Calculated properties

compound	space group	system	observed	functional	remark	result
KLuIn2Br6	R3	-	-	mTASK	-	computed direct band gap 5.521 eV
monoclinic Mg2ClI3	No. 6	-	-	HSE06+D3	-	frequency of the highest optical mode at Γ in the computed cell 285.3 cm^-1
HgTl2PbCl4	C2/m	-2% biaxial strain in the (100) plane	-	HSE06	-	computed direct band gap 3.146 eV
trigonal NbTi3Sb2P2	No. 156	uniaxial strain ∥ [0001]: -1.5%	-	PBEsol	-	computed band gap E_g 0.00 eV
trigonal B2Al4AsSb5	No. 156	-	-	PBEsol	-	softest optical mode frequency at q = 0 (negative if unstable) 31.79 cm^-1
Ta2NbV3Mn6	Cmmm	+2% biaxial strain in the (010) plane	-	PBEsol	-	softest optical mode frequency at q = 0 (negative if unstable) 110.3 cm^-1
Cd4S3Se	Cm	-	-	vdW-DF-cx	-	computed direct band gap 0.867 eV
NiPtAl2	Fm-3m	-	-	PET-OMat-S (machine-learned potential)	-	polycrystalline shear modulus in the Voigt-Reuss-Hill approximation 42.49 GPa; E_Hill 117.7 GPa; stiffness matrix element C11 188.1 GPa; stiffness matrix element C12 162.4 GPa; stiffness matrix element C44 89.15 GPa; Voigt-Reuss-Hill Poisson ratio ν_VRH 0.385
tetragonal GaBN2	No. 115	-	-	BEEF-vdW	-	volume 8.6 Å3/atom
hexagonal MgGa	No. 187	-	MgGa (I41/a): volume 19.16 Å³/atom (diffraction)	PBEsol	-	volume 19.2 Å3/atom
CdZnSn2Bi4	I-4	at 4.5 GPa	-	r2SCAN+SOC	-	DOS within ~0.2 eV of E_F 0.095 states/eV per atom
orthorhombic HfSnSe4	No. 65	-	-	r2SCAN+rVV10	-	DOS within ~0.2 eV of E_F 0.139 states/eV per atom
cubic RbKF2	No. 225	-	-	revPBE0	without LO-TO splitting	ω_max(Γ) 176 cm^-1
orthorhombic ZrMoS4	No. 59	uniaxial strain ∥ [100]: +1.2%	-	r2SCAN+D3(BJ)	-	lattice constant a 3.379 Å; unit-cell parameter b 12.05 Å; cell parameter along the c axis 5.887 Å; ρ 4.369 g cm⁻³; avg. NN distance r_NN 2.451 Å; minimum first-shell distance around Mo 2.431 Å
Fe2Al3Ga	C2	-0.5% biaxial strain in the (001) plane	-	CHGNet 0.3.0 (machine-learned potential)	-	strain energy per atom 0.457 meV/atom; mean in-plane stress σ_∥ (positive = tensile) -1.155 GPa
orthorhombic MgNiO2	No. 47	[001] axis strained by -4.5%, remaining dimensions unchanged	-	TASK	-	largest single-site spin moment (m_max) 1.527 μ_B
tetragonal CsLiHgSe2	No. 119	-	-	PET-MAD-S 1.6 (machine-learned potential)	-	compression modulus 22 GPa
monoclinic LaAuS3	No. 11	-	-	optB88-vdW	-	hole effective mass m_h* harmonically averaged over directions 1.136 m_0
tetragonal InNi2Sn	No. 123	constrained to the PdNi2Sn lattice	-	LDA	-	computed band gap E_g 0.00 eV
L12 TaCo3	-	(001) biaxial strain, ε = +0.75%	-	PBEsol	-	softest optical mode frequency at q = 0 (negative if unstable) 168.8 cm^-1
hexagonal La2AgZn3	No. 187	-	-	PBEsol	-	compression modulus 61 GPa
Ga5P4Sb	Cm	-	-	r2SCAN	without LO-TO splitting	ω_max(Γ) 378 cm^-1
rhombohedral FeAuF6	No. 148	(10-10) biaxial strain, ε = +0.8%	-	HSE06	-	softest optical mode frequency at q = 0 (negative if unstable) 81.38 cm^-1
tetragonal Ti2ZrZn3	No. 123	-	-	PBEsol	-	enthalpy of formation -0.24 eV/atom